Q: What does MACE-MPA-0 (machine-learned potential) give for the neutral point defect S_i in monoclinic Na5InS4 [P21/m] (pure-element reservoirs, 40-atom supercell)?
A: The energy of formation is 0.59 eV.

Task: estimate the SOGGA result for Sc2Al4As5Se [C2].
Answer: E_form -0.60 eV per atom

Task: estimate the r²SCAN+D3(BJ) result for monoclinic TaW2S3Se3 [Cm].
Answer: theoretical E_gap 0.00 eV

Q: What does DFT-HSE06 give for tetragonal BaAu2O2 [I41/amd]?
A: The theoretical largest energy gap near the Fermi level is 2.463 eV and the theoretical energy of the lowest unoccupied state relative to the highest occupied state is 2.463 eV.

Q: What does vdW-DF2 give for monoclinic Hf3WO8 [P2]?
A: The N(E) within ~0.4 eV of EF is 0.528 states/eV per atom.

Q: What does DFT-PBEsol give for antifluorite dipotassium hexabromorhenate (remark: not the ground state)?
A: The atomic volume is 30.6 Å³/atom.
Experiment gives K2ReBr6 (Fm-3m) a volume of 31.65 Å³/atom (diffraction).

Q: What does DFT (LDA) give for the neutral point defect Ga_P (site 1 of 6) in rhombohedral Ga7P6As [R3m] (pure-element reservoirs, 42-atom supercell) (remark: doubtful: it includes the strain energy of another functional's geometry)?
A: The energy of formation is 2.41 eV.

Q: What does DFT-HSE06 give for the (10-10) surface of Ta2NbC3 [P-3m1] (10.9 Å film)?
A: The N(E) within ~0.2 eV of EF is 0.234 states/eV per atom.

Q: What does DFT-r2SCAN give for the (100) surface of RbMgSb [P4/nmm] (17.0 Å film)?
A: The theoretical E_gap is 1.34 eV.

Q: What does DFT-PBEsol give for tetragonal VMo2Mn3 [P4/mmm]?
A: The atomic volume is 12.4 Å³/atom.

Q: What does optPBE-vdW give for monoclinic BaPdSeS [P21/m]?
A: The modulus of rigidity (Hill average) is 16.50 GPa, the E_Hill is 43.30 GPa, the frequency of the highest optical mode at Γ in the computed cell is 286.8 1/cm, the ΔH_mix relative to BaPdS2 (Cmcm) and BaPdSe2 (Cmcm) is 3.868 meV/atom, the ν (Hill average) is 0.312 and the longitudinal wave speed cL in a polycrystal is 3.361 km/s.

Task: estimate the DFT-r2SCAN result for a thin (010)-oriented layer of BaIr2Sn2 (thickness t ≈ 12 Å (ordered-cell indices), Pb substitution at the outermost Sn sites).
Answer: N(E) within ~0.2 eV of EF 0.533 states/eV per atom